Simulation summary

CaMn₂F₆ in P4₂/mnm by derived from the RPA on the spins' coupling (on r2SCAN+U's orbitals) -> EFM − E_AFM for the lowest antiparallel configuration (RPA) 9.9 meV per magnetic atom
InAsS3 in Cm, (310) surface by r2SCAN+rVV10 -> specific surface energy 0.42 J/m^2
Ag₃Zr₂F₁₄ in C2/m by DFT-r2SCAN -> calculated density 4.44 g cm⁻³, E_hull (compound itself excluded from the hull) 26 meV atom⁻¹, cohesive energy 4.41 eV/atom
Ho₂GeCl₂ in P-3m1 by DFT-HSE06 (remark: 4f levels left out) -> calculated smallest direct gap 0.91 eV
Sn₅W₈O₂₂ in P6₃/m by r2SCAN+U -> enthalpy of formation -1.84 eV/atom
spinel ZnCr₂Se₄ by HSE06 fit to orders, Monte Carlo -> Curie temperature TC from exchange parameters fitted to HSE06 energies of magnetic configurations 92 K
Sr₃Mg₂Al₉ in Immm by DFT-r2SCAN -> cell volume per atom 22.8 Å³ per atom
Li₅GaF₈ in P4₃32 by DFT-HSE06 -> calculated E_gap 8.99 eV
SrV₂O₅ in Pmmn by r2SCAN+U -> modulus of rigidity 46 GPa, E-modulus 113 GPa
CsSbSe₂ in P2₁/c by DFT-r2SCAN -> enthalpy of formation -0.85 eV/atom
SrZn₂ in Imma by the RPA on formation and cohesion (on r2SCAN's orbitals) -> E_coh (RPA) 1.46 eV/atom, RPA energy of formation ΔEf -0.214 eV/atom
Co₇Si in Fm-3m by DFT-r2SCAN -> net magnetic moment μ 1.44 μB/atom
C₆H₅N₃ in P2₁/m by DFT-r2SCAN -> cell volume per atom 10.9 Å³ per atom [experiment: volume 10.31 Å³/atom (120 K, diffraction)]
Hf2Co17 in R-3m, (01-12) surface by DFT-r2SCAN -> specific surface energy 2.46 J/m^2
Cd₅TeS₄ in I-4m2 by r2SCAN+rVV10 -> cell volume per atom 26.8 Å³ per atom
BeGeAsP in Cc by DFT-r2SCAN -> enthalpy of formation -0.29 eV/atom
perovskite SrBiO₃ by HSEsol -> net magnetic moment μ 0.00 μB/atom
monoclinic arsenic selenide by r2SCAN+rVV10 -> cell volume per atom 26.1 Å³ per atom [experiment: volume 25.62 Å³/atom (diffraction)]
calcium metasilicate in P2₁/c by DFT-r2SCAN -> bulk elastic modulus 99 GPa [experiment: CaSiO3 (perovskite, Pm-3m): bulk modulus 236 GPa (X-ray diffraction compression)]
Th₄Ge₃N₂ in C2/m by DFT-r2SCAN -> enthalpy of formation -1.24 eV/atom
Y₃Pd in Pnma by DFT (LDA) -> spin-fluctuation contribution μs to the electron-electron repulsion 0.75
BaAlO(BO3) in P-6 by diffusion Monte Carlo on cohesion (with LDA's fixed nodes, against r2SCAN+rVV10) -> cohesive energy correction ΔE_coh from diffusion quantum Monte Carlo -0.21 eV/atom
lithium cadmium borate in P-1 by DFT-r2SCAN -> enthalpy of formation -2.15 eV/atom
HfTi3N in Pm-3m by DFT-r2SCAN -> modulus of rigidity 77 GPa, E-modulus 200 GPa